Volume, by material and method

### Na3FeO3 (Cc)
| source | value | notes |
|---|---|---|
| experiment | 14.05 Å³/atom | diffraction |
| r2SCAN+U | 13.67 Å³/atom | calculated |

### C8H6O4 (P21/c)
| source | value | notes |
|---|---|---|
| experiment | 9.52 Å³/atom | 173 K, diffraction |
| r2SCAN+rVV10 | 9.07 Å³/atom | calculated |

### PbCrO4 (P21/c)
| source | value | notes |
|---|---|---|
| experiment | 14.67 Å³/atom | diffraction |
| experiment | 14.62 Å³/atom | diffraction |
| DFT (r2SCAN) | 14.69 Å³/atom | calculated |
| PBE0 | 15.14 Å³/atom | calculated |
| DFT-LDA | 13.74 Å³/atom | calculated |

### C4H11N9O8 (P-1)
| source | value | notes |
|---|---|---|
| experiment | 9.83 Å³/atom | 173 K, diffraction |
| r2SCAN+rVV10 | 9.18 Å³/atom | calculated |

### BaSiF6 (R-3m)
| source | value | notes |
|---|---|---|
| experiment | 13.08 Å³/atom | diffraction |
| DFT (PBE) | 13.72 Å³/atom | calculated |
| DFT (r2SCAN) | 13.05 Å³/atom | calculated |
| PBE0 | 13.31 Å³/atom | calculated |

### orthorhombic RbH2PO4 (Fdd2)
| source | value | notes |
|---|---|---|
| experiment | 13.04 Å³/atom | diffraction |
| DFT (r2SCAN) | 13.3 Å³/atom | calculated |
| DFT (PBE) | 14.08 Å³/atom | calculated |
| MACE-MPA-0 (machine-learned potential) | 13.88 Å³/atom | calculated |

### C7H8N2OS2 (P-1)
| source | value | notes |
|---|---|---|
| experiment | 11.48 Å³/atom | 294 K, diffraction |
| r2SCAN+rVV10 | 10.61 Å³/atom | calculated |

### C5H3N3O2 (P21/c)
| source | value | notes |
|---|---|---|
| experiment | 10.40 Å³/atom | 150 K, diffraction |
| r2SCAN+rVV10 | 9.97 Å³/atom | calculated |

### TbNiGe2 (Cmcm)
| source | value | notes |
|---|---|---|
| experiment | 17.06 Å³/atom | diffraction |
| DFT (r2SCAN) | 17.59 Å³/atom | calculated |
| DFT (PBEsol) | 17.27 Å³/atom | calculated |
| DFT (PBE) | 18.07 Å³/atom | calculated |

### BaAlGeH (P3m1)
| source | value | notes |
|---|---|---|
| experiment | 21.32 Å³/atom | 300 K, diffraction |
| DFT (PBE) | 21.75 Å³/atom | calculated |
| DFT (r2SCAN) | 21.52 Å³/atom | calculated |
| hybrid DFT (HSE06) | 21.38 Å³/atom | calculated |

### Ga(NO2)(NO3)4 (C2)
| source | value | notes |
|---|---|---|
| experiment | 12.78 Å³/atom | 173 K, diffraction |
| r2SCAN+D4 | 12.42 Å³/atom | calculated |
| r2SCAN+rVV10 | 12.13 Å³/atom | calculated |

### C12H14Cl4N4O2Pt (P-1)
| source | value | notes |
|---|---|---|
| experiment | 11.25 Å³/atom | 173 K, diffraction |
| r2SCAN+rVV10 | 10.78 Å³/atom | calculated |
| rVV10 | 11.01 Å³/atom | calculated |
| r2SCAN+D3(BJ) | 10.91 Å³/atom | calculated |